compound & space group & functional & average volume per atom [Å3/atom] & experimental value \\
\hline
O2Pb & I4_1/amd, #141 & DFT (PBEsol) & 16.2 & O2Pb (P42/mnm): volume 13.88 Å³/atom (diffraction) \\